Simulation summary

When dititanium carbide (Ti2C) [P-3m1] is calculated with HSE06, the calculated energy band gap is 0.0 eV.
We ran PBEsol on V4MoWMnFe [Pm] (2/2 superlattice) and found that its calculated density is 9.639 g/cm^3, its ⟨dNN⟩ is 2.482 Å, its cell length a is 8.311 Å, its unit cell dimension b is 2.952 Å, its unit-cell edge length c is 8.348 Å and its interaxial angle β in the conventional cell is 90.01 °.
When CoNiSi2 [Pmm2] (3/3 superlattice) is calculated with HSE06, the calculated energy band gap is 0.0 eV.
We ran mBEEF on NiPdSi [P4/nmm] and found that its 589 nm reflectivity is 54.91 %, its real part of the complex refractive index at 589 nm is 2.767, its absorption index k at 589 nm is 3.218, its real part of the complex refractive index at 193 nm is 1.678 and its absorption index k at 193 nm is 1.972.
When ZrTaSeTe3 [P3m1] is calculated with HSE06+D3(BJ), the density of states within about 0.4 eV of the Fermi energy is 0.338 states/eV per atom.
When Ti4CrMoCo2 [P4/mmm] (1/1 superlattice) is calculated with MACE-MPA-0 (machine-learned potential), the single-crystal elastic constant C44 is 44.15 GPa, the polycrystalline Poisson's ratio ν (Hill average) is 0.357, the longitudinal sound speed in the polycrystalline material is 5.854 km/s, the shear sound speed (polycrystalline) is 2.763 km/s and the Debye characteristic temperature from elastic data is 384.1 K.
We ran r²SCAN on Pt4NiCu3 [P4/mmm] and found that its cell volume per atom is 13 Å³/atom.
When Pb4SSeTe2 [R-3m] is calculated with HSE06, the calculated energy band gap is 1.0 eV.
When Ac2H2ClFI2 [R3m] (1/1 superlattice) is calculated with HSE06+BSE, the refractive index n at 589 nm with electron-hole interaction is 2.249.
When cubic inverse perovskite Ca3GeO is calculated with HSE06, the cell volume per atom is 21 Å³/atom. Experimentally, it has a volume of 21.14 Å³/atom (diffraction).
When VFe2Si [F-43m] is calculated with r²SCAN (remark: doubtful), the magnetic moment is 0.6 μB per atom.
We ran PET-OMat-S (machine-learned potential) on ScAuCd [P4/mmm] and found that its E_form is -0.5 eV atom⁻¹.
When Co6AlGa [P4/nmm] (2/2 superlattice) is calculated with r²SCAN (remark: doubtful), the cell volume per atom is 12 Å³/atom.
We ran HSE06 on FeCo4ZnGa2 [P4/mmm] and found that its calculated energy band gap is 0.0 eV.
When MnCoFe2Al8 [P4/mmm] (1/1 superlattice) is calculated with r²SCAN, the magnetic moment is 0.3 μB per atom.
We ran mBEEF on ThSi2-type YSi2 [I41/amd] (remark: doubtful: it includes the strain energy of another functional's geometry) and found that its E_form is -0.5 eV atom⁻¹.